Calculated properties

Li10Cu2BN5 (R-3m), compare: mixture by DFT (PBEsol) → volume in PBEsol 9.86 Å³ per atom, formation energy in PBEsol -0.495 eV per atom
YB12 (Fm-3m), compare: mixture by DFT (PBEsol) → volume in PBEsol 7.98 Å³ per atom, formation energy in PBEsol -0.261 eV per atom; vs experiment: volume 8.11 Å³/atom (diffraction)
tetragonal ZrH2, compare: elements by DFT (PBEsol) → volume in PBEsol 8.93 Å³ per atom, formation energy in PBEsol -0.674 eV per atom; vs experiment: volume 9.13 Å³/atom (diffraction), formation enthalpy -164 kJ/mol, or -0.567 eV/atom (298 K, calorimetry)
NiAl (P2_13), compare: structure by DFT (PBEsol) → volume in PBEsol 11.98 Å³ per atom, formation energy in PBEsol -0.642 eV per atom; vs experiment: NiAl (Pm-3m): volume 11.96 Å³/atom (diffraction), formation enthalpy -133 kJ/mol, or -0.687 eV per atom (give or take 0.018, at room temperature, by solution calorimetry)
Hf3Zr2BSb3 (P63/mcm), compare: elements by DFT (PBEsol) → volume in PBEsol 19.14 Å³ per atom, formation energy in PBEsol -0.764 eV per atom
TiMoB4 (P6/mmm), compare: mixture by DFT (PBEsol) → volume in PBEsol 8.46 Å³ per atom, formation energy in PBEsol -0.751 eV per atom
CaCuAs (P6_3/mmc), compare: mixture by DFT (PBEsol) → volume in PBEsol 19.30 Å³ per atom, formation energy in PBEsol -0.828 eV per atom
CsTcH8 (Cc), compare: mixture by DFT (PBEsol) → volume in PBEsol 10.66 Å³ per atom, formation energy in PBEsol -0.163 eV per atom